First-principles data

* Fe<sub>4</sub>Pd<sub>3</sub>Ni (I4/mmm): SevenNet-l3i5 (machine-learned potential) volume 13.4 Å³/atom
* BaSrIrO<sub>4</sub> (Cmcm): r²SCAN volume 14.7 Å³/atom
* NaLiNb<sub>2</sub>S<sub>4</sub> (P-3m1): r²SCAN volume 16.9 Å³/atom
* TaZn<sub>7</sub> (Fm-3m): OFR2 volume 14.6 Å³/atom
* ScInGa<sub>2</sub>Se<sub>6</sub> (Imm2): r2SCANh volume 25.0 Å³/atom
* Ga<sub>4</sub>NAs<sub>2</sub>P (R3m), at 5 GPa: PET-OMAD-S (machine-learned potential) volume 18.0 Å³/atom
* HfTi3Si4 (Pmmm), -3% uniaxial strain along [100]: GGA-PBEsol volume 14.8 Å³/atom
* Tl<sub>2</sub>TaSCl<sub>5</sub> (I4mm): PET-MAD-S 1.6 (machine-learned potential) volume 27.4 Å³/atom
* Rb<sub>4</sub>NaH<sub>5</sub> (R-3m): GGA-PBEsol volume 23.4 Å³/atom
* TiMoTaC<sub>3</sub> (P3m1), at 8 GPa: HSE volume 10.1 Å³/atom
* HfAuAg<sub>4</sub> (F-43m): r²SCAN volume 18.0 Å³/atom
* Sr<sub>4</sub>As<sub>2</sub>ClBr (P-1), P-1 order: r²SCAN volume 32.3 Å³/atom
* C<sub>6</sub>H<sub>11</sub>Cl<sub>3</sub>O<sub>2</sub> (P2<sub>1</sub>/c), at 2 GPa: r2SCAN+D4 volume 9.0 Å³/atom; vs expt.: C6H11Cl3O2 (P21/c) at ambient pressure: volume = 10.45 Å³/atom (223 K, diffraction)
* C6H6N4O2 (P-1), at 2 GPa: PET-OMat-S+D3(BJ) (machine-learned potential) volume 8.3 Å³/atom; vs expt.: C6H6N4O2 (P-1) at ambient pressure: volume = 9.31 Å³/atom (153 K, diffraction)
* C<sub>9</sub>H<sub>6</sub>FeO<sub>8</sub> (P-1), at 1 GPa: rVV10 volume 10.7 Å³/atom; vs expt.: C9H6FeO8 (P-1) at ambient pressure: volume = 11.81 Å³/atom (100 K, diffraction)
* HfTiMo<sub>2</sub>O<sub>10</sub> (P-1): SevenNet-l3i5 (machine-learned potential) volume 16.6 Å³/atom
* tetragonal CHN (I4mm), at 1 GPa: DFT-LDA volume 9.9 Å³/atom
* C10H10Cl2HgN6O2 (P-1), at 3 GPa: PET-OMAD-S+D3(BJ) (machine-learned potential) volume 9.2 Å³/atom; vs expt.: C10H10Cl2HgN6O2 (P-1) at ambient pressure: volume = 11.54 Å³/atom (298 K, diffraction)
* IrCoRhAl<sub>4</sub> (Amm2), -2% biaxial strain in the (001) plane: r2SCAN+rVV10 volume 13.6 Å³/atom
* NbCoSi (F-43m): DFT-LDA volume 14.1 Å³/atom
* Hf<sub>2</sub>VW<sub>3</sub> (P4/mmm): MACE-MPA-0 (machine-learned potential) volume 17.5 Å³/atom
* Co<sub>3</sub>PdNi<sub>4</sub> (C2/m), +1% biaxial strain in the (100) plane: EAM (force field) volume 11.6 Å³/atom
* GeTiO3 (P4mm), at 12 GPa: r²SCAN volume 11.2 Å³/atom
* AuCu3-type UTl<sub>3</sub>: MACE-MPA-0 (machine-learned potential) volume 27.0 Å³/atom; vs expt.: volume = 25.76 Å³/atom (diffraction)
* Ag<sub>2</sub>CdZn<sub>3</sub>Ga<sub>2</sub>S<sub>8</sub> (P1), -3% uniaxial strain along [010]: r²SCAN volume 21.0 Å³/atom
* B2 TiAu (Pm-3m), at 2.5 GPa: EAM (force field) volume 17.7 Å³/atom; vs expt.: TiAu (Pm-3m) at ambient pressure: volume = 17.23 Å³/atom (diffraction)
* Ti<sub>3</sub>Co<sub>2</sub>Au<sub>3</sub> (P-62m): GGA-PBEsol volume 14.6 Å³/atom
* Zr<sub>2</sub>MnIr<sub>2</sub>RuAl<sub>2</sub> (P-4m2): HSE (remark: doubtful) volume 15.9 Å³/atom
* HfAu<sub>4</sub>Zn (C2/m): HISS volume 17.4 Å³/atom
* Sc<sub>2</sub>InAl<sub>2</sub>N<sub>5</sub> (R3m), at 1.5 GPa: r²SCAN volume 10.4 Å³/atom
* Ti2Mn2VNiAl2 (P-4m2): PET-OMat-S (machine-learned potential) (remark: doubtful: it relaxed to a cell whose proportions differ from the given one's by over 8%) volume 13.5 Å³/atom
* Ti2VNi3 (R-3m), +1% uniaxial strain along [1-100]: MEAM (force field) volume 13.9 Å³/atom